Calculated properties

DFT (PBEsol) predicts that a sheet of Hf2TiS6 has an E_vac − E_CBM of 5.5 eV.
In the lab, GeSe (Pnma) shows an electron affinity of 4.27 eV (ionisation energy less the band gap). DFT-LDA predicts that an ultrathin sheet of orthorhombic GeSe (1 layer) has an E_vac − E_CBM of 3.7 eV.
When HfO2 (phase not stated) is measured, the electron affinity is 2.5 eV. optB88-vdW gives a (010)-oriented HfO2 surface [P2_12_12, no. 18] (10.3 Å film) an E_vac − E_CBM of 1.6 eV.
r2SCAN+D3(BJ)-ATM gives a (11-20)-oriented Zn3MgS2Se2 surface [P3m1, no. 156] (8.0 Å film) an E_vac − E_CBM of 3.4 eV.
PBE0@PBE predicts that a sheet of Al2TeSe (remark: doubtful) has an E_vac − E_CBM of 3.1 eV.
PBE+D3(BJ) gives a sheet of In2SeS [P-3m1] (2 layers) an E_vac − E_CBM of 4.8 eV.
In the lab, Li3Sb (hexagonal, P63/mmc) shows an electron affinity of 2.9 eV (n-type). HSEsol predicts that the (110) surface of Li3Sb [Fm-3m] (13.9 Å film) has an E_vac − E_CBM of 2.7 eV.
vdW-DF-cx gives an ultrathin sheet of 3R-WS2 (1 layer) an E_vac − E_CBM of 3.9 eV.
DFT (PBE) gives the (010) surface of Si3GeC2 [Cc] (10.1 Å film) an E_vac − E_CBM of 4.8 eV.
PBE0@PBE gives an ultrathin sheet of PbF4 [I4/mmm, no. 139] (2 layers) an E_vac − E_CBM of 7.7 eV.
r2SCAN+rVV10 predicts that an ultrathin sheet of WSSe [Cm, no. 8] (1 layer) has an E_vac − E_CBM of 3.8 eV.
In the lab, GeS (Pnma) shows an electron affinity of 4.11 eV (photoemission ionisation energy minus band gap). rVV10 predicts that an ultrathin sheet of orthorhombic GeS [Pnma, no. 62] (1 layer) has an E_vac − E_CBM of 3.4 eV.